First-principles data

[PET-OMat-S (machine-learned potential)] WFe₄ [No. 87]: atomic volume = 11.6 Å³ per atom
[PBEsol0] PtZrSnSe₆ [No. 149], fixed HfZrSnSe₆ cell: theoretical E_g = 1.64 eV
[HSE] FeCo3Pd [P-1], P-1 order with 62% unlike pairs: DOS near E_F (about ±0.4 eV) = 0.307 states/eV per atom, spin polarization near the Fermi level = -34.17 %, highest spin moment of any atom = 3.296 μ_B
[HSE] Zn₃CdHg₂S₆ [No. 1]: formation energy from the elements = -0.69 eV/atom
[r²SCAN] BaAl₂NbO₆ [No. 121], under 6 GPa pressure: volume change = -2.867 %
[vdW-DF3-opt2] C28H16N2 [C2/c], at 6 GPa: atomic volume = 7.9 Å³ per atom; vs expt.: C28H16N2 (C2/c) at ambient pressure: volume 10.38 Å³/atom (190 K, diffraction)
[GGA-PBEsol] K2FeSe2 [Ibam]: bulk modulus K = 25 GPa
[N12] W: theoretical E_g = 0.00 eV; vs expt.: band gap 0 eV (a metal, no gap)
[r²SCAN] Ba₂Ga₂O₅ [No. 46], fixed Ba₂In₂O₅ cell: average nearest-neighbor distance = 2.100 Å, mean distance between the Ga site and its first-shell neighbors = 2.116 Å
[HSE] rock-salt YN: formation energy from the elements = -1.84 eV/atom; vs expt.: formation enthalpy -71.5 kcal/mol (fcc, 298 K)
[r²SCAN] Ta₂Ir₅Mn [No. 38] (remark: doubtful: it includes the strain energy of another functional's geometry): formation energy from the elements = -0.64 eV/atom
[r2SCAN-L] In2F3 [C2/m] (remark: doubtful: it includes the strain energy of another functional's geometry): formation energy from the elements = -2.17 eV/atom
[RPA@PBEsol] VCu₂Ge [No. 139] (remark: doubtful: it includes the strain energy of another functional's geometry): formation energy from the elements = 0.04 eV/atom
[GGA-PBEsol] RhPtNiGa [No. 216], +2.25% biaxial strain in (110), no Poisson relaxation: orbital moment of the most magnetic element = 0.050 μ_B, E_strained − E_unstrained = 19.40 meV/atom, average in-plane stress (tensile positive) = 10.13 GPa
[LDA] Ga₃PAs₂ [No. 71]: DOS near E_F (about ±0.2 eV) = 0.498 states/eV per atom
[r2SCAN+D3(BJ)] ScICl [No. 2] (remark: doubtful: it includes the strain energy of another functional's geometry): relative energy E_rel (reference: C2/m ordering) = -0.152 meV/atom
[r²SCAN] Ni5Co2Sn [I4/mmm], at 10 GPa: DOS near E_F (about ±0.2 eV) = 0.750 states/eV per atom, spin polarization near the Fermi level = -53.86 %, highest spin moment of any atom = 1.989 μ_B
[TPSS] ordered TiFeIrAl₀.₅Ga₀.₅ [No. 115]: theoretical E_g = 0.21 eV
[GGA-PBEsol] LuCrRh₆ [No. 123] (remark: without LO-TO splitting): highest phonon wavenumber at q = 0 (without LO–TO splitting) = 250 cm-1
[rVV10] Fe2As2N3Br3 [P1], on the lattice of Fe2P2N3Br3 (remark: doubtful): electron effective mass m* = 4.03 m_e
[WC] Bi2Ge2S7 [C2/m]: theoretical E_g = 0.38 eV
[DD-r2SCANH] SiH₃F [No. 14], sheared by +1.5% between the [001] and [010] axes: theoretical minimum direct band gap = 10.53 eV
[r2SCAN+rVV10] K₂MnSe₂ [No. 72] (remark: not the ground state; doubtful: it includes the strain energy of another functional's geometry): formation energy from the elements = -1.26 eV/atom
[PET-MAD-S 1.6 (machine-learned potential)] ordered Cs₂AgP₀.₅As₀.₅ [No. 38], (100) plane strained biaxially by +0.8%: atomic volume = 36.3 Å³ per atom